First-principles data

| Compound | Space group | Case | Method | Remark | Result | experimental value |
|---|---|---|---|---|---|---|
| GaAlNP | Pmm2, #25 | - | GGA-PBEsol | doubtful | D(E) averaged from about 0.2 eV below to about 0.2 eV above E<sub>F</sub> 0.049 states/eV per atom | - |
| dicalcium nitride | R-3m, #166 | ε<sub>biax</sub> = +0.75% in the (0001) plane | revPBE | - | D(E) averaged from about 0.2 eV below to about 0.2 eV above E<sub>F</sub> 0.290 states/eV per atom; mean Fermi speed 4.845 10⁵ m/s; ħω_p (directional average) 2.726 eV; basal-plane Drude plasma energy ħω_p 3.280 eV; c-axis Drude plasma frequency 0.883 eV; orientation-averaged ρλ product 32.59 10⁻¹⁶ Ω m² | unstrained Ca2N (R-3m): plasma energy = 2.78 eV (Drude-Lorentz fit to reflectivity) |
| rock-salt boron phosphide | - | - | GFN1-xTB (tight binding) | - | D(E) averaged from about 0.2 eV below to about 0.2 eV above E<sub>F</sub> 0.390 states/eV per atom; mean Fermi speed 10.84 10⁵ m/s; total energy per atom referenced to the zinc-blende (B3) structure 954.5 meV atom⁻¹ | - |
| BeSnS<sub>2</sub> | P-4m2, #115 | - | GGA-PBEsol | - | D(E) averaged from about 0.2 eV below to about 0.2 eV above E<sub>F</sub> 0.260 states/eV per atom; mean Fermi speed 3.674 10⁵ m/s | - |
| AuCuSn2 | P-3m1 | - | RPBE | - | D(E) averaged from about 0.2 eV below to about 0.2 eV above E<sub>F</sub> 0.319 states/eV per atom; mean Fermi speed 11.37 10⁵ m/s | - |
| AlB2-type ScB2 | P6/mmm | at 15 GPa | GGA-PBEsol | - | D(E) averaged from about 0.2 eV below to about 0.2 eV above E<sub>F</sub> 0.293 states/eV per atom; mean Fermi speed 6.255 10⁵ m/s; VRH shear modulus G 235.0 GPa; polycrystalline Young's modulus (Hill) 539.8 GPa; elastic stiffness constant C<sub>11</sub> 605.9 GPa; elastic stiffness constant C<sub>12</sub> 79.89 GPa | ScB2 (P6/mmm) at ambient pressure: Young's modulus = 480 GPa (experiment quoted from Levchenko et al.) |
| AlB2-type ZrB2 | P6/mmm | - | r²SCAN | - | D(E) averaged from about 0.2 eV below to about 0.2 eV above E<sub>F</sub> 0.095 states/eV per atom; ħω_p (directional average) 4.557 eV; basal-plane Drude plasma energy ħω_p 4.619 eV; c-axis Drude plasma frequency 4.431 eV; orientation-averaged ρλ product 22.73 10⁻¹⁶ Ω m²; bulk resistivity × MFP, basal plane 22.15 10⁻¹⁶ Ω m² | - |
| hcp hafnium | - | - | GGA-PBE | - | D(E) averaged from about 0.2 eV below to about 0.2 eV above E<sub>F</sub> 0.791 states/eV per atom; mean Fermi speed 4.003 10⁵ m/s | - |
| TiTaC | P3m1 | - | r²SCAN+SOC | - | D(E) averaged from about 0.2 eV below to about 0.2 eV above E<sub>F</sub> 0.869 states/eV per atom; mean Fermi speed 2.896 10⁵ m/s | - |
| titanium monosulfide | P4/nmm, #129 | - | GGA-PBEsol | - | D(E) averaged from about 0.2 eV below to about 0.2 eV above E<sub>F</sub> 0.873 states/eV per atom; mean Fermi speed 3.492 10⁵ m/s; VRH shear modulus G 52.23 GPa; polycrystalline Young's modulus (Hill) 133.9 GPa; elastic stiffness constant C<sub>11</sub> 202.9 GPa; elastic stiffness constant C<sub>12</sub> 103.0 GPa | - |
| δ′-niobium nitride | P6<sub>3</sub>/mmc, #194 | +2.4% biaxial strain parallel to (0001), zero out-of-plane strain | revPBE | - | D(E) averaged from about 0.2 eV below to about 0.2 eV above E<sub>F</sub> 0.227 states/eV per atom; mean Fermi speed 4.642 10⁵ m/s | - |
| BaSi2 | R-3m | - | GGA-PBEsol | - | D(E) averaged from about 0.2 eV below to about 0.2 eV above E<sub>F</sub> 0.503 states/eV per atom; mean Fermi speed 3.816 10⁵ m/s; ħω_p (directional average) 2.777 eV; c-axis Drude plasma frequency 2.779 eV; orientation-averaged ρλ product 25.13 10⁻¹⁶ Ω m²; bulk resistivity × MFP, basal plane 24.99 10⁻¹⁶ Ω m² | - |
| Mo2ZrCN2 | P3m1 | on the lattice of Hf2ZrCN2 | r²SCAN | - | D(E) averaged from about 0.2 eV below to about 0.2 eV above E<sub>F</sub> 0.634 states/eV per atom; ħω_p (directional average) 4.307 eV; basal-plane Drude plasma energy ħω_p 4.895 eV; c-axis Drude plasma frequency 2.781 eV; orientation-averaged ρλ product 10.17 10⁻¹⁶ Ω m²; bulk resistivity × MFP, basal plane 8.050 10⁻¹⁶ Ω m² | - |
| CsCl-type ZrRu | - | - | WC | - | D(E) averaged from about 0.2 eV below to about 0.2 eV above E<sub>F</sub> 0.301 states/eV per atom; mean Fermi speed 6.241 10⁵ m/s | - |
| fluorite-type CoSi2 | Fm-3m | -0.75% uniaxial strain along [001] | PBE+rVV10L | - | D(E) averaged from about 0.2 eV below to about 0.2 eV above E<sub>F</sub> 0.348 states/eV per atom; mean Fermi speed 7.397 10⁵ m/s; E<sub>strained</sub> − E<sub>unstrained</sub> 0.291 meV atom⁻¹; uniaxial normal stress (compression negative) -0.986 GPa | - |
| alpha-tin | Fd-3m, #227 | at a pressure of 6 GPa | LDA | - | D(E) averaged from about 0.2 eV below to about 0.2 eV above E<sub>F</sub> 0.018 states/eV per atom | - |
| Heusler LiPd2Ge | Fm-3m | - | optB88-vdW | - | D(E) averaged from about 0.2 eV below to about 0.2 eV above E<sub>F</sub> 0.479 states/eV per atom; mean Fermi speed 6.718 10⁵ m/s | - |
| HfRh3 | Pm-3m | - | GGA-PBEsol | - | D(E) averaged from about 0.2 eV below to about 0.2 eV above E<sub>F</sub> 0.864 states/eV per atom; mean Fermi speed 4.362 10⁵ m/s; ħω_p (directional average) 6.095 eV; orientation-averaged ρλ product 7.040 10⁻¹⁶ Ω m² | - |
| L12 TiPd<sub>3</sub> | - | - | GGA-PBEsol | doubtful | D(E) averaged from about 0.2 eV below to about 0.2 eV above E<sub>F</sub> 0.323 states/eV per atom | - |
| fcc copper | - | ε<sub>biax</sub> = +0.8% in the (001) plane | RPBE | - | D(E) averaged from about 0.2 eV below to about 0.2 eV above E<sub>F</sub> 0.300 states/eV per atom; mean Fermi speed 11.18 10⁵ m/s; ħω_p (directional average) 8.965 eV; basal-plane Drude plasma energy ħω_p 8.972 eV; c-axis Drude plasma frequency 8.952 eV; orientation-averaged ρλ product 6.941 10⁻¹⁶ Ω m² | unstrained Cu (Fm-3m): plasma energy = 8.88 eV (Drude fit to measured dielectric function), plasma energy = 9.3 eV (bulk) |
| Hf<sub>2</sub>ZrC<sub>2</sub>N | P-3m1, #164 | - | GGA-PBEsol | - | D(E) averaged from about 0.2 eV below to about 0.2 eV above E<sub>F</sub> 0.166 states/eV per atom; VRH shear modulus G 192.4 GPa; polycrystalline Young's modulus (Hill) 460.5 GPa; elastic stiffness constant C<sub>11</sub> 507.4 GPa; elastic stiffness constant C<sub>12</sub> 124.6 GPa; elastic stiffness constant C<sub>13</sub> 131.2 GPa | - |
| rock-salt LaSb | Fm-3m | -2% biaxial strain in the (001) plane | GGA-PBEsol | doubtful | D(E) averaged from about 0.2 eV below to about 0.2 eV above E<sub>F</sub> 0.167 states/eV per atom | - |
| ordered Ti<sub>0.5</sub>Zr<sub>0.5</sub>C | I4<sub>1</sub>/amd, #141 | using the HfZrC<sub>2</sub> cell parameters | WC | - | D(E) averaged from about 0.2 eV below to about 0.2 eV above E<sub>F</sub> 0.161 states/eV per atom | - |
| AgNi<sub>2</sub>Sn | Fm-3m, #225 | - | r²SCAN | - | D(E) averaged from about 0.2 eV below to about 0.2 eV above E<sub>F</sub> 0.531 states/eV per atom; mean Fermi speed 6.583 10⁵ m/s | - |
| rhodium dioxide | P4<sub>2</sub>/mnm, #136 | using the IrO<sub>2</sub> cell parameters | r²SCAN | - | D(E) averaged from about 0.2 eV below to about 0.2 eV above E<sub>F</sub> 0.627 states/eV per atom | - |
| β′-MgAg | - | - | GGA-PBEsol | - | D(E) averaged from about 0.2 eV below to about 0.2 eV above E<sub>F</sub> 0.280 states/eV per atom; mean Fermi speed 12.71 10⁵ m/s; ħω_p (directional average) 8.507 eV; orientation-averaged ρλ product 9.126 10⁻¹⁶ Ω m² | - |
| LaCo2B2 | I4/mmm | +3% uniaxial strain along [001], other dimensions held | PBEsol+SOC | - | D(E) averaged from about 0.2 eV below to about 0.2 eV above E<sub>F</sub> 0.452 states/eV per atom | - |
| fcc gold | - | at a pressure of 8 GPa | GGA-PBEsol | - | D(E) averaged from about 0.2 eV below to about 0.2 eV above E<sub>F</sub> 0.276 states/eV per atom; mean Fermi speed 13.55 10⁵ m/s; ħω_p (directional average) 9.123 eV; orientation-averaged ρλ product 8.136 10⁻¹⁶ Ω m² | Au (Fm-3m) at ambient pressure: plasma energy = 9.01 eV (unscreened Drude value) |
| L12 Pt<sub>3</sub>In | Pm-3m, #221 | -1.5% biaxial strain parallel to (001), zero out-of-plane strain | GGA-PBE | - | D(E) averaged from about 0.2 eV below to about 0.2 eV above E<sub>F</sub> 0.706 states/eV per atom; mean Fermi speed 4.107 10⁵ m/s | - |
| CaPb<sub>2</sub>P<sub>2</sub> | P-3m1, #164 | using the CaCd<sub>2</sub>P<sub>2</sub> cell parameters | r²SCAN | - | D(E) averaged from about 0.2 eV below to about 0.2 eV above E<sub>F</sub> 0.230 states/eV per atom | - |
| TiFe | Pm-3m, #221 | using the TiRu cell parameters | r²SCAN | doubtful | D(E) averaged from about 0.2 eV below to about 0.2 eV above E<sub>F</sub> 0.704 states/eV per atom; mean Fermi speed 4.481 10⁵ m/s; spin polarisation of the electronic states near the Fermi level -30.49 %; max. atomic spin moment m<sub>s</sub> 2.211 Bohr magnetons | - |
| LaCd<sub>2</sub>Ge<sub>2</sub> | P-3m1, #164 | - | GGA-PBEsol | - | D(E) averaged from about 0.2 eV below to about 0.2 eV above E<sub>F</sub> 0.477 states/eV per atom; VRH shear modulus G 21.81 GPa; polycrystalline Young's modulus (Hill) 58.91 GPa; elastic stiffness constant C<sub>11</sub> 110.6 GPa; elastic stiffness constant C<sub>12</sub> 43.33 GPa; elastic stiffness constant C<sub>13</sub> 47.30 GPa | - |